Calculated properties

RS-DDH predicts that SnAgSeF (space group P4/nmm) has a computed band-gap energy of 1.52 eV. N12 gives In2AlP2As (space group P3m1) (+1% biaxial strain in the (0001) plane) a V/N of 24.4 Å³/atom. HISS predicts that Al5C3N (space group P63mc) (uniaxially strained by +1% along [11-20]) has a computed band-gap energy of 1.92 eV. Experimentally, unstrained Al5C3N (alloy, P63/mmc) has a band gap of 2.2 eV. rVV10 gives ordered Ga2Se2.5S0.5 (space group Cm) a highest Γ-point phonon frequency of the simulation cell of 328.3 cm⁻¹ and a ΔH_mix relative to Ga2S3 (Cmc21) and Ga2Se3 (Cmc21) of 3.890 meV atom⁻¹. PET-OMat-S (machine-learned potential) gives VFe (space group Pm-3m) (remark: without LO-TO splitting) a highest optical phonon frequency at Γ of 203 cm⁻¹. PET-OMat-S (machine-learned potential) gives Cu2BaP2 (space group P4/nmm) a bulk modulus K of 74 GPa. PBEsol+D3(BJ) gives PbCl4 (space group I-42m) (pressurized to 3 GPa) a wavenumber of the lowest-lying optical phonon at the Brillouin zone centre (negative if imaginary) of 48.40 cm⁻¹. r²SCAN-L predicts that NiRhLaP2 (space group I-4m2) has an electronic DOS in a window of about ±0.2 eV centered on the Fermi energy of 0.804 states/eV per atom. r²SCAN gives SnGaCo2Fe8 (space group I4/mmm) a net spin moment of 2.06 μB/atom. HSE predicts that TaScN2 (space group P63/mmc) has an enthalpy of formation of -1.81 eV per atom. r²SCAN predicts that ScRhH6 (space group R-3m) has a V/N of 7.3 Å³/atom. HSE predicts that Zn6ScMg2 (space group P6/mmm) has a V/N of 17.4 Å³/atom. PET-OMat-S (machine-learned potential) gives ZnBaO2 (space group Cmcm) (pressurized to 8 GPa) a V/N of 15.0 Å³/atom. Experimentally, ZnBaO2 (P3121) at ambient pressure has a volume of 17.00 Å³/atom (diffraction). r²SCAN gives Ca4Sr2Te5Se (space group C2/m) a harmonic mean of the directional hole effective masses of 0.379 m₀, a highest Γ-point phonon frequency of the simulation cell of 207.4 cm⁻¹ and a ΔH_mix relative to SrCa2Te3 (Immm) and SrCa2Se3 (Immm) of 10.70 meV atom⁻¹. PBEsol0 gives BiNiRbF6 (space group P3) a net spin moment of 0.22 μB/atom. B3PW91 predicts that ZrTlCsF6 (space group P312) has a computed band-gap energy of 6.88 eV. r²SCAN gives AlBN2 (space group P-4m2) (+1% (001) biaxial strain) (remark: without LO-TO splitting) a highest optical phonon frequency at Γ of 1071 cm⁻¹. HISS gives Mo2Sc4AsTe (space group Cmmm) (remark: without LO-TO splitting) a highest optical phonon frequency at Γ of 277 cm⁻¹. LDA gives Ti2TaAl5 (space group Pmmm) an electronic DOS in a window of about ±0.2 eV centered on the Fermi energy of 0.402 states/eV per atom. optB86b-vdW gives Ge2S3 (space group C2/m) a V/N of 19.5 Å³/atom. MACE-MPA-0 (machine-learned potential) gives Pt5W (space group P4/mmm) a V/N of 15.7 Å³/atom. r²SCAN predicts that HgCd2MgSe4 (space group I-42m) (+2.4% (001) biaxial strain) has a V/N of 28.7 Å³/atom. LDA predicts that InAgS2 (space group P3m1) has a computed band-gap energy of 0.58 eV. In experiments on InAgS2 (chalcopyrite, I-42d), the band gap is 1.9 eV. GLLB-SC predicts that InS (space group Pnnm) (-3.6% biaxial strain parallel to (100), zero out-of-plane strain) (remark: doubtful: the result may owe much to the strain of another method's geometry) has a computed band-gap energy of 2.56 eV. In the lab, unstrained InS (orthorhombic, Pnnm) shows a band gap of 1.9 eV.